Computed values

When VRbBr3 (space group P63/mmc, no. 194) is calculated with HSE03 (remark: not the ground state), the calculated energy gap is 3.1 eV.
We ran HSE on Zr2Y4CN5 (space group C2/m, no. 12) and found that its calculated energy gap is 0.0 eV.
When PbHgSTe (space group Pmm2) is calculated with HSE, the calculated energy gap is 1.2 eV.
We ran HSE on AcRbTe2 (space group P63/mmc, no. 194) and found that its calculated energy gap is 2.6 eV.
When GaIrLi2 (space group F-43m, no. 216) is calculated with HISS, the calculated energy gap is 0.0 eV.
We ran M06-2X on ordered Mg0.5Hg0.25Zn0.25Te0.5S0.5 (space group Fmm2, no. 42) and found that its calculated energy gap is 3.9 eV.
We ran HISS on VAg3Te4 (space group P-43m, no. 215) (under biaxial strain of +2% in the (110) plane, other dimensions fixed) (remark: doubtful: the k-points may have missed a band edge, or a crossing of bands) and found that its calculated energy gap is 1.5 eV.
We ran HSE on MgCdTe2 (space group P-4m2) (at 1 GPa) and found that its calculated energy gap is 2.4 eV.
When Cu2Hf (space group P6/mmm, no. 191) ((0001)-plane biaxial strain: +0.75%) is calculated with HSE, the calculated energy gap is 0.0 eV.
We ran HSE on SrTa2S5O (space group Cm) and found that its calculated energy gap is 2.1 eV.
When In4AlN5 (space group R3m) (-4.5% uniaxial strain along [1-100], other dimensions held) is calculated with HISS, the calculated energy gap is 1.8 eV.
When Al3CuLu2 (space group P3m1, no. 156) (same cell size and shape as Y2CuAl3) is calculated with HSE, the calculated energy gap is 0.0 eV.
We ran HSE on PbAg2Se2Te (space group Cmc21, no. 36) (same cell size and shape as Ag2SnSe2Te) and found that its calculated energy gap is 0.0 eV.
When chalcopyrite silver aluminum diselenide (space group I-42d, no. 122) (uniaxially strained by -1% along [100]) is calculated with TASK, the calculated energy gap is 2.8 eV. As measured, unstrained AgAlSe2 (I-42d) has a band gap of 2.55 eV.
We ran HSE on PtLi2K2O4 (space group C2/m, no. 12) and found that its calculated energy gap is 3.0 eV.
We ran MS-B86bl on Ir3V (space group P63/mmc, no. 194) and found that its calculated energy gap is 0.0 eV.